First-principles data

ErB₂C₂ (P4/mbm) | r2SCAN | CIELAB lightness 61 | CIELAB a* 17 | yellowness (b*) 14 | C* value in CIELAB color space 22
K3Ce3SnSe8 (R-3m) | r2SCAN+rVV10 | μ_0M_s 0.062 T | DOS spin polarization at EF 89 %
Fr2NaCeBr6 (Fm-3m) | r2SCAN+U | absolute difference between majority- and minority-spin VBM energies 1.45 eV | spin splitting between the conduction band edges 0.88 eV
SrNiGe (Pnma) | r2SCAN | average Bader charge of Sr 1.37 e | average Bader charge of Ni -0.53 e | average Bader charge of Ge -0.83 e
C₂H₃N₅O₂ (P2₁/c) | r2SCAN+rVV10 shifted to the HSE06 gap | refractive index na at 589 nm 1.61 | real part of the refractive index for E ∥ b at 589 nm 1.79 | index of refraction at 589 nm for light polarized perpendicular to the ab-plane 1.89
NaPtPuO₆ (P-31c) | r2SCAN | electron effective mass for density of states calculations 8.4 m_0 | effective density of states in the conduction band at 300 K 6.2e+20 cm^-3 | energy distance to the next-lowest conduction band with the same spin orientation 0.00 eV | absolute energy difference between the majority- and minority-spin conduction band edges 0.23 eV | hole mass 3.8 m_0 | density of states effective mass of holes 6.6 m_0
PrNi₂Sb₂ (P4/nmm) | r2SCAN | avg. Im ε_inter for λ from 800 to 2500 nm 32
Sr₃Cr₂ZrO₉ (C2) | r2SCAN+U shifted to the HSE06 gap | theoretical absorption edge offset above Eg 0.23 eV | direct absorption edge (α = 10 μm⁻¹) 2.71 eV | absorption coefficient at 589 nm from direct transitions 0.00 per μm | theoretical maximum power conversion efficiency of a 0.5 μm thick solar cell from direct absorption 9.7 %
Mg₁₄ZnSb (Amm2) | r2SCAN | density of states at the Fermi energy including spin-orbit interaction 0.36 per eV per atom
Cr₄RhIr (F-43m) | r2SCAN | average Bader volume of Cr 9.6 Å3 | average Bader volume of Rh 15.8 Å3 | average Bader volume of Ir 18.6 Å3
Cm2AuP2O (C2/m) | r2SCAN | net magnetic moment 0.00 μB per formula unit
TiNb₂Al₂ (P4/mbm) | r2SCAN | CIELAB lightness 74 | CIELAB a* 1 | yellowness (b*) 0.00 | C* value in CIELAB color space 1
PdAgAuBi (F-43m) | r2SCAN | volume-specific absorption cross-section σ_abs/V of a small sphere in H₂O (400–700 nm) 13 μm²/μm³ | volume-specific absorption cross-section σ_abs/V of a small sphere in H₂O (700–1350 nm) 4.1 μm²/μm³
Cr(SO₄)₂ (C2/m) | r2SCAN+U+rVV10 | unsigned quadrupole coupling constant (QCC) of S 8.70 MHz | highest zero-field quadrupole resonance frequency of the S nuclei 4.35 MHz
WPd₁₂Zn₃ (P4/mmm) | r2SCAN | ρλ product along the least favorable axis 30.6 ×10⁻¹⁶ Ω m²
Ir₂HfAl (I4/mmm) | r2SCAN | Ir 5d contribution to N(EF) in states per eV per Ir atom 0.17 | Hf 5d contribution to N(EF) in states per eV per Hf atom 0.17 | Al 3p contribution to N(EF) in states per eV per Al atom 0.12
Fe₄B₆O₁₂S (Cm) | r2SCAN+U | mn* at 16° to the bc-plane normal 33 m_0
Pd₆GaSn₂ (P-62m), 119Sn Mössbauer spectrum | r2SCAN | Sn isomer shift relative to CaSnO₃ or SnO₂ 1.62 mm/s | quadrupole splitting (QS) at the Sn site -1.10 mm/s | principal EFG component Vzz at the Sn site 13.3 ×10²¹ V/m² | quadrupole asymmetry parameter for tin 0.00
NiCu₂Au (I-4m2) | r2SCAN | Ni 3d contribution to N(EF) in states per eV per Ni atom 0.87 | Cu 3d contribution to N(EF) in states per eV per Cu atom 0.13 | Au 5d contribution to N(EF) in states per eV per Au atom 0.14
Li₃Tb₂YS₆ (C2/m) | r2SCAN | E_f -2.12 eV per atom
Tl2ThI4Br2 (C2/m) | r2SCAN+rVV10 | average Bader volume of Tl 35.7 Å3 | average Bader volume of Th 22.0 Å3 | average Bader volume of I 48.0 Å3 | average Bader volume of Br 40.2 Å3
TaPt9Al2 (P4/mmm) | r2SCAN | NN Pt–Al separation 2.70 angstrom | dNN(Pt–Pt) 2.77 angstrom | NN Ta–Pt separation 2.77 angstrom
ThCrB₄ (Pbam) | r2SCAN | principal EFG component Vzz at the Th site 13.0 ×10²¹ V/m² | quadrupole asymmetry parameter for thorium 0.57 | unsigned quadrupole coupling constant (QCC) of Th 977 MHz | highest zero-field quadrupole resonance frequency of the Th nuclei 277 MHz | principal EFG component Vzz at the Cr site 4.62 ×10²¹ V/m² | quadrupole asymmetry parameter for chromium 0.24
Au6Zn5 (Immm) | r2SCAN | gold 5d occupation number per atom 9.8 | occupied Au 5d band centre relative to EF -4.88 eV | zinc 3d occupation number per atom 10 | occupied Zn 3d band centre relative to EF -7.84 eV
Na₂Co(HPO₃)₂ (P2₁2₁2₁) | r2SCAN+U | V/N 11.4 A^3/atom [lab value: Na2Co(HPO3)2 (Pnma): volume = 11.44 Å³/atom (diffraction)]
K2UO2Se2 (C2/m) | r2SCAN | NN U–O separation 1.83 angstrom | NN K–O separation 2.78 angstrom | NN U–Se separation 2.85 angstrom
Fr₂SiTe₃ (C2/m) | r2SCAN+rVV10 | E_f -0.80 eV per atom
ZnMn₂Cl₆ (C2/c) | r2SCAN+U+rVV10 | average Bader volume of Zn 12.5 Å3 | average Bader volume of Mn 11.7 Å3 | average Bader volume of Cl 28.3 Å3
SnAsSe4 (C2/m) | r2SCAN+rVV10 | hyperbolic bandwidth 0.32 eV | avg. Im ε_inter for λ from 800 to 2500 nm 6.4
CdMn(CO₃)₂ (R-3) | r2SCAN+U | E_f -1.73 eV per atom
TmOs2 (P63/mmc) | r2SCAN | dip position in the reflection spectrum 470 nm | reflectance R(λ_dip) 55 %
Sr₂Au₆Ga (Fm-3m) | r2SCAN | NN Au–Ga separation 2.58 angstrom | NN Sr–Au separation 3.30 angstrom